## Hg4PbSe5 (#44), (100) face, t_film = 8.8 Å
LDA results
electron affinity: 4.08 eV

## BBe4 (#129), (100) face, t_film = 5.0 Å
HISS results
density of states within about 0.2 eV of the Fermi level: 0.171 states/eV per atom

## Cs2TiBr5I (I4mm), (100) surface, 11.5 Å film
HSE06 results
ionization potential: 6.74 eV

## CdCu2SnTe4 (#121), point defect Cr_Cu, substituted fraction x = 1/8
LDA results
remark: doubtful: the run may have ended in a false, metastable or unconverged electronic or spin state
net spin moment of the cell: 0.000 μB
largest spin moment on one atom: 0.000 μB

## ε-InSe, point defect Cd_In (site 2 of 2), substituted fraction x = 1/16
HSE06+D3(BJ) results
theoretical widest gap near the Fermi level: 0.752 eV
theoretical gap between filled and empty levels: 0.000 eV
experimental value: undoped InSe (P-6m2): band gap = 1.31 eV (4 K, near-band-edge photoluminescence peak)

## Hf3Mg3Zr (#176), (0001) face, t_film = 4.9 Å
PBEsol results
density of states within about 0.2 eV of the Fermi level: 1.093 states/eV per atom

## Ga4SSeTe2, two-dimensional structure
HSE06 results
electron affinity: 3.70 eV

## AlGaMgS2Se2 (#5)
r2SCAN results
elastic Debye temperature: 300.7 K

## MgPt2W (#123), neutral point defect V_Pt, 32-site supercell, all Δμ = 0 relative to the elemental phases
rVV10 results
remark: doubtful: it includes the strain energy of another functional's geometry
formation energy: 2.45 eV

## Ti4InGeC2 (P-6m2)
N12 results
density of states within about 0.2 eV of the Fermi level: 0.418 states/eV per atom

## MgCd2Zn3Se6 (Cm), neutral O interstitial, 36-atom cell, from the pure elements
r2SCAN results
formation energy: -0.27 eV

## In3SbSe2 (#139)
PBEsol results
remark: doubtful
density of states within about 0.4 eV of the Fermi level: 0.301 states/eV per atom

## HfZr3CN3 (Pm-3m), neutral N vacancy, 32-atom cell
AM05 results
density of states within about 0.4 eV of the Fermi level: 0.314 states/eV per atom

## BiCoZr (#216)
HSE06 results
volume: 19.3 Å³ per atom

## Ga3LaRh (#107), neutral point defect Ga_Rh, 25-site supercell, all Δμ = 0 relative to the elemental phases
r²SCAN+D3(BJ)-ATM results
formation energy: 0.33 eV

## NiCu3O6 (Cmmm)
PBEsol+DMFT results
largest lasting moment of a d shell in the paramagnet: 1.167 μB
largest instantaneous moment of a d shell: 1.541 μB